Calculated properties

formula  space group  theory  mean atomic volume [Å³ per atom]  measured
In4AlGa3P8  P3m1  MACE-MPA-0 (machine-learned potential)  23.7  -
monoclinic ordered Sn$_{0.125}$Si$_{0.875}$  C2/m  PET-OMat-S (machine-learned potential)  22.0  -
trigonal PbSbAsO$_{6}$  P312  GGA-PBEsol  13.7  -
La4As3N  Pm-3m  RPBE  28.2  -
tetragonal Cs$_{2}$SiCl$_{2}$F$_{4}$  I4/mmm  DFT-LDA  20.1  -
triclinic Al$_{2}$PO$_{5}$  P$\bar{1}$  r²SCAN  9.7  -
tetragonal CaBeZnGe$_{2}$  P4/nmm  DFT-LDA  16.2  -
ZB indium phosphide  -  DFT-LDA  24.7  volume = 25.27 Å³/atom (diffraction)